Calculated properties

tetragonal Mg₂MoO₄ (P4₁22) by r²SCAN+U -> largest atomic moment 1.08 μB, magnetisation 0.00 T, lead of parallel spins over the best other order -44 meV per magnetic atom
cubic Cs₂SrFe₁₂O₂₀ (Fm3̄) by r²SCAN+U -> shear modulus 31 GPa, Young's modulus 81 GPa
monoclinic V₂OS₃ (P2₁/m) by r2SCAN (remark: the magnetic order is undecided) -> largest atomic moment 1.09 μB, magnetisation 0.22 T, lead of parallel spins over the best other order 0.0 meV per magnetic atom
hexagonal Zr₆Nb₃C₂N₇ (P6̄m2) by r2SCAN -> volume 11.8 Å³/atom
monoclinic CuO (C2/c) by r²SCAN+U -> volume 10.6 Å³/atom [experimental value: volume 10.13 Å³/atom (diffraction)]
monoclinic CuRu₂OI₆ (C2/m) by r²SCAN+rVV10 (remark: the magnetic order is undecided) -> largest atomic moment 0.60 μB, magnetisation 0.03 T, size of the spin polarisation at Fermi level 48 %
monoclinic Ca₂Pd₂O₅ (Pm) by r2SCAN -> volume 12.4 Å³/atom
rhombohedral Th₃Mo₂Os₅ (R3̄m) by r2SCAN (remark: the magnetic order is undecided) -> magnetic moment 0.05 μB/atom
trigonal ordered Ba₀.₅Ca₀.₅SnGe (P3̄m1) by r2SCAN -> volume 29.2 Å³/atom
trigonal SrGa₂O₃Cl₂ (P3̄) by r²SCANh -> magnetic moment 0.00 μB/atom
tetragonal SrNiC (P4₂/mmc) by r2SCAN -> formation energy 0.07 eV/atom
triclinic CuAl₂SbO₆ (P1̄) by r²SCAN+rVV10 -> density 5.35 g/cm³, energy above competing phases 78 meV/atom, cohesive energy 5.43 eV/atom
hexagonal CuGa₃O₃ (P6₃/m), NM calculation by r2SCAN -> volume 13.2 Å³/atom
monoclinic YBe[BO₃(OH)](OH) (P2₁) by r²SCAN+rVV10 -> shear modulus 70 GPa, Young's modulus 165 GPa
tetragonal La₂Ti₂O₃Te₂ (I4/mmm) by HSE06 -> mean altermagnetic splitting in HSE06 0.364 eV
hexagonal Tb₆CrTe₂ (P6̄2m) by r2SCAN (remark: 4f levels left out) -> calculated band gap 0.00 eV
monoclinic La₂FeS₄ (P2₁/m) by r²SCAN+rVV10 -> volume 22.8 Å³/atom
TiMn2 (R-3m) by r2SCAN -> bulk modulus 70 GPa
ThFe2B2 (P6222) by PBEsol+DMFT at 600 K with a fixed double counting, paramagnetic -> paramagnet's gap by DMFT 0.0 eV, mass enhancement by DMFT 1.30, electronic heat capacity coefficient γ by DMFT, per formula unit 8.0 mJ/(mol K²), largest instantaneous local moment along one axis by DMFT 1.72 μB, paramagnet's largest lasting local moment along one axis by DMFT 0.22 μB
Pb2InGaTe5 (Cm) by r²SCAN+rVV10 -> magnetic moment 0.00 μB/atom
orthorhombic LaYGa₂O₆ (Ibca) by r2SCAN -> density 5.90 g/cm³, energy above competing phases 35 meV/atom, cohesive energy 6.05 eV/atom
cubic Mg₃VCoNi (F4̄3m) by r2SCAN -> calculated band gap 0.00 eV
Cu2SiO3 (Cmcm) by r2SCAN -> formation energy -1.62 eV/atom
hexagonal Os₅Ir₂B₇ (P6̄m2) by r2SCAN -> formation energy -0.24 eV/atom